r2SCAN+U+rVV10 predicts that rubidium tetrachloromanganate(II) [I4/mmm] has a volume of 29 Å³/atom. Measurements on it find a volume of 29.40 Å³/atom (diffraction).
GGA-PBE predicts that W<sub>3</sub>SbS<sub>4</sub>Br [P31m] has a volume of 25 Å³/atom.
r2SCAN+rVV10 gives Rb2AgFeCl6 [R-3m] a volume of 26 Å³/atom.
GGA-PBE predicts that layered perovskite Na<sub>2</sub>La<sub>2</sub>Ti<sub>3</sub>O<sub>10</sub> has a volume of 13 Å³/atom. In the lab, it shows a volume of 12.36 Å³/atom (diffraction).
GGA-PBE gives gadolinium dicarbide [P4<sub>2</sub>/mnm] a volume of 16 Å³/atom.
PBE+U gives Fe<sub>2</sub>OCl<sub>4</sub> [Cmc2<sub>1</sub>] a volume of 29 Å³/atom.
r2SCAN+rVV10 gives BaAcSn<sub>2</sub> [Fm-3m] a volume of 35 Å³/atom.
r²SCAN predicts that WFe4Al3 [Im-3m] has a volume of 12 Å³/atom.
r²SCAN gives rubidium lead fluoride [P6<sub>3</sub>] a volume of 28 Å³/atom.
r2SCAN+rVV10 gives AgBI<sub>4</sub> [I222] a volume of 35 Å³/atom.
r2SCAN+rVV10 gives CsBi2BS5 [P21/m] a volume of 26 Å³/atom.
r²SCAN gives Ba<sub>2</sub>PdO<sub>2</sub>Cl<sub>2</sub> [I4/mmm] a volume of 21 Å³/atom.
r2SCAN+rVV10 gives Sr<sub>2</sub>SbTeI<sub>5</sub> [C2/m] a volume of 43 Å³/atom.
r²SCAN gives CrNbO<sub>2</sub> [P-6m2] a volume of 12 Å³/atom.
r²SCAN gives CeCuSbF [P4/nmm] a volume of 19 Å³/atom.
rev-vdW-DF2 predicts that La<sub>2</sub>AsP<sub>2</sub> [P4/nmm] has a volume of 25 Å³/atom.
r2SCAN+rVV10 gives Na<sub>2</sub>CdS<sub>2</sub> [P2<sub>1</sub>/c] a volume of 23 Å³/atom.
r2SCAN+U gives PbFeGaO<sub>4</sub> [C2] a volume of 15 Å³/atom.
HSE gives RaCuO2I [Cmcm] a volume of 26 Å³/atom.
r²SCAN predicts that SrMgMnSb2 [C2] has a volume of 29 Å³/atom.
r²SCAN gives NiPdCu<sub>2</sub> [P4/mmm] a volume of 12 Å³/atom.
r²SCAN predicts that CaFeSn [P4/nmm] has a volume of 24 Å³/atom.
HSEsol predicts that Li<sub>2</sub>AuP [Cmcm] has a volume of 16 Å³/atom.
r²SCAN predicts that MgZr<sub>3</sub> [Pm-3m] has a volume of 22 Å³/atom.